Computed values

With r2SCAN meta-GGA, we obtain for cadmium germanium nitride in #122 a smallest direct gap of the r2SCAN band structure underlying the model of 1.37 eV.

Calculations on Li3VO4 in P63mc with r2SCAN meta-GGA yield a smallest direct gap of the r2SCAN band structure underlying the model of 4.51 eV. In experiments on Li3VO4 (Pmn21), the optical gap is 3.87 eV (single crystal, UV-visible transmission edge).

With r2SCAN meta-GGA, we obtain for yttrium oxyiodide in #129 a smallest direct gap of the r2SCAN band structure underlying the model of 4.21 eV.